We ran r2SCAN meta-GGA on rock-salt SrSe (space group Fm-3m) and found that its atomic volume is 31 Å^3/atom. Measurements on SrSe (Fm-3m) find a volume of 30.23 Å³/atom (diffraction). When Cu4SnP10 (space group R3m) is calculated with r2SCAN meta-GGA, the atomic volume is 18 Å^3/atom. When Mn3(SeO3)4 (space group P-1) is calculated with r2SCAN+U+rVV10, the atomic volume is 14 Å^3/atom. We ran r2SCAN meta-GGA on NbBeH (space group Cmcm) (without spin polarization) and found that its atomic volume is 9 Å^3/atom. When LaBiOS2 (space group P4/nmm) is calculated with r2SCAN+rVV10, the atomic volume is 23 Å^3/atom. We ran DFT (PBEsol) on La16Al13 (space group P-62m) and found that its atomic volume is 27 Å^3/atom. Experimentally, it has a volume of 28.16 Å³/atom (diffraction). When VCo (space group Pm-3m) is calculated with r2SCAN meta-GGA, the atomic volume is 12 Å^3/atom. We ran r2SCAN+U on Bi2CuFeO6 (space group R3) and found that its atomic volume is 12 Å^3/atom. We ran r2SCAN+U on CsCrF4 (space group P-62m) and found that its atomic volume is 17 Å^3/atom. Experiment gives it a volume of 17.28 Å³/atom (293 K, diffraction). We ran r2SCAN meta-GGA on CaCo2Si2 (space group I4/mmm) and found that its atomic volume is 15 Å^3/atom. We ran r2SCAN+rVV10 on ordered In0.75Al0.25P (space group P-43m) and found that its atomic volume is 24 Å^3/atom. We ran r2SCAN meta-GGA on Tl2VF6 (space group I4/mmm) and found that its atomic volume is 17 Å^3/atom. When CaZnSn (space group P63/mmc) is calculated with r2SCAN meta-GGA, the atomic volume is 25 Å^3/atom. As measured, CaZnSn (P63mc) has a volume of 23.86 Å³/atom (diffraction). We ran r2SCAN meta-GGA on Er3Ag2Ga9 (space group Immm) and found that its atomic volume is 18 Å^3/atom. We ran r2SCAN meta-GGA on MgRh6Ge3P (space group P-6m2) and found that its atomic volume is 15 Å^3/atom. We ran r2SCAN meta-GGA on cubic ScF3 and found that its atomic volume is 16 Å^3/atom. In the lab, it shows a volume of 16.15 Å³/atom (300 K, diffraction). We ran revTPSS on Ti3Mn2Ag (space group P4/mmm) and found that its atomic volume is 14 Å^3/atom. When Ga2Si2O7 (space group P21/c) is calculated with r2SCAN meta-GGA, the atomic volume is 11 Å^3/atom. We ran r2SCAN+U on K3MoF6 (space group Fm-3m) and found that its atomic volume is 18 Å^3/atom. We ran HSE06 hybrid DFT on Fe8O9 (space group P1) and found that its atomic volume is 10 Å^3/atom. We ran r2SCAN meta-GGA on Sc2CdN (space group Cmcm) and found that its atomic volume is 17 Å^3/atom. We ran r2SCAN+rVV10 on Sn3Se4 (space group Pbam) and found that its atomic volume is 29 Å^3/atom. We ran r2SCAN+rVV10 on RbHo2Cu3S5 (space group Cmcm) and found that its atomic volume is 20 Å^3/atom. Experiment gives RbHo2Cu3S5 (Cmcm) a volume of 20.47 Å³/atom (153 K, diffraction). When HfCd (space group P4/nmm) is calculated with optB86b-vdW, the atomic volume is 21 Å^3/atom.